{"compound": "Al3AsPSb(110) surface", "space_group": "C2221, orthorhombic", "system": "slab thickness = 11.0 Å", "method": "HSEsol", "theoretical bandgap energy [eV]": 0.6}
{"compound": "BiBrMgS2", "system": "(100) film, about 13 Å thick, orientation given in the ordered crystal's axes, with antimony in place of the outermost bismuth", "method": "HSE06", "theoretical bandgap energy [eV]": 2.0}
{"compound": "Al2AsGa4P4Sb", "space_group": "Cmmm, orthorhombic", "method": "LDA", "theoretical bandgap energy [eV]": 0.0}
{"compound": "At3Sb", "space_group": "R-3, rhombohedral", "system": "sheet, 2-layer stack", "method": "HSE03", "theoretical bandgap energy [eV]": 1.9}
{"compound": "Ni2Sb2Y", "system": "(100) film, about 9 Å thick, orientation given in the ordered crystal's axes, with iron in place of the outermost nickel", "method": "HSE06", "theoretical bandgap energy [eV]": 0.0}
{"compound": "MgY2GeO6", "space_group": "R-3", "system": "(11-20) surface, 5.4 Å film", "method": "HSE06", "theoretical bandgap energy [eV]": 4.8}
{"compound": "F4LiMn(110) surface", "space_group": "P21/c, monoclinic", "system": "slab thickness = 8.5 Å", "method": "HISS", "theoretical bandgap energy [eV]": 5.3}
{"compound": "Ir6MoTa5", "space_group": "Pm, monoclinic", "method": "vdW-DF2", "theoretical bandgap energy [eV]": 0.0}
{"compound": "AsOYZn", "space_group": "R-3m, rhombohedral", "method": "HSE06", "theoretical bandgap energy [eV]": 1.4, "experiment": "AsOYZn (P4/nmm): band gap = 1.9 eV (optical)"}
{"compound": "ordered Hf0.4Zr0.6C(100) surface", "space_group": "C2/m, monoclinic", "system": "slab thickness = 19.0 Å", "method": "HSE06", "theoretical bandgap energy [eV]": 0.0}
{"compound": "ordered BaMnAl0.5In2.5", "space_group": "I4/mmm, tetragonal", "method": "PBEsol", "remark": "not the ground state", "theoretical bandgap energy [eV]": 0.0}
{"compound": "ordered Ba0.5Sr0.5YF5", "space_group": "C2/m, monoclinic", "method": "r2SCAN50", "theoretical bandgap energy [eV]": 12.0}
{"compound": "BaCeN2", "space_group": "P63/mmc", "system": "(11-20) surface, 3.6 Å film", "method": "HSE06", "theoretical bandgap energy [eV]": 1.2}
{"compound": "La2NiSn4(110) surface", "space_group": "Amm2, orthorhombic", "system": "slab thickness = 6.4 Å", "method": "r2SCAN+rVV10", "theoretical bandgap energy [eV]": 0.0}
{"compound": "LaS3Y(001) surface", "space_group": "P21/m, monoclinic", "system": "slab thickness = 15.6 Å", "method": "HSE06", "theoretical bandgap energy [eV]": 2.1}
{"compound": "Lu2O7TiZr", "space_group": "Imma, orthorhombic", "method": "HSE06", "theoretical bandgap energy [eV]": 4.1}